Calculated properties

With PBEsol, we obtain for Ga5NP4 (space group Imm2) a volume of 18.1 Å³/atom.
With r2SCAN, we obtain for Cd6S4SeTe (space group P3m1) a lattice constant a of 4.272 Å, a lattice constant c of 20.90 Å, a density of 5.074 g/cm³ and a mean distance to the nearest neighbour of 2.580 Å.
With SevenNet-0+D3(BJ) (machine-learned potential), we obtain for Rb2GeSb2 (space group Ibam) a formation energy of -0.33 eV/atom.
With SevenNet-0 (machine-learned potential), we obtain for HfZr2PtAu2Al3 (space group Amm2) (-1.5% (001) biaxial strain) an energy relative to the unstrained cell of 2.348 meV/atom and a mean in-plane stress, positive in tension of -1.265 GPa.
With HSE06, we obtain for ordered AgIn0.5Ga0.5S2 (space group P-3m1) a calculated smallest direct gap of 2.049 eV.
Calculations on Pt2Cu7 (space group Immm) with EAM (force field) yield a shear modulus (Hill average) of 40.83 GPa, a Young's modulus (Hill average) of 111.1 GPa, a Poisson's ratio (Hill average) of 0.361, a longitudinal speed of sound in a polycrystal of 3.875 km/s, a transverse speed of sound in a polycrystal of 1.808 km/s and an elastic Debye temperature of 262.3 K.
With WC, we obtain for Cs2TaBr6 (space group Fm-3m) a density of states within about 0.2 eV of the Fermi level of 0.982 states/eV per atom, a shear modulus (Hill average) of 7.75 GPa, a Young's modulus (Hill average) of 19.49 GPa, an elastic constant C11 of 20.54 GPa, an elastic constant C12 of 9.88 GPa and an elastic constant C44 of 9.95 GPa.
With SCAN+rVV10, we obtain for CaMgCo2Si2 (space group P-3m1) (under an applied pressure of 9 GPa) a calculated band gap of 0.00 eV.
Calculations on Mo2NbVSe8 (space group Pmm2) with HSE06+D3(BJ) yield a magnetic moment of 0.14 μB/atom.
Calculations on ordered In0.8Ga0.2P (space group I-4) with r2SCAN yield a volume of 24.5 Å³/atom.
With PBEsol, we obtain for Ti3TaMn4 (space group C2/m) a formation energy of -0.30 eV/atom.
Calculations on Rb2CaMgAs2 (space group P-4m2) with LDA yield a volume of 29.4 Å³/atom.
Calculations on HfO2 (space group Pca21) (-2.25% uniaxial strain along [001], other dimensions held) with HLE16 yield a hole mass (harmonic mean over directions) of 2.082 m_e.
Calculations on Hg2Be3Se3Te2 (space group Cm) (-1% axial strain in the [010] direction) with evGW0@r2SCAN yield a calculated band gap of 1.42 eV.
With WC, we obtain for LuHfNO2 (space group Imma) an electron effective mass of 0.34 m_e.
Calculations on C5H5NO3S (space group P2_1/c) (under an applied pressure of 2 GPa) with HSE06+D3(BJ) yield a volume of 8.9 Å³/atom. In the lab, C5H5NO3S (P21/c) at ambient pressure shows a volume of 10.26 Å³/atom (298 K, diffraction).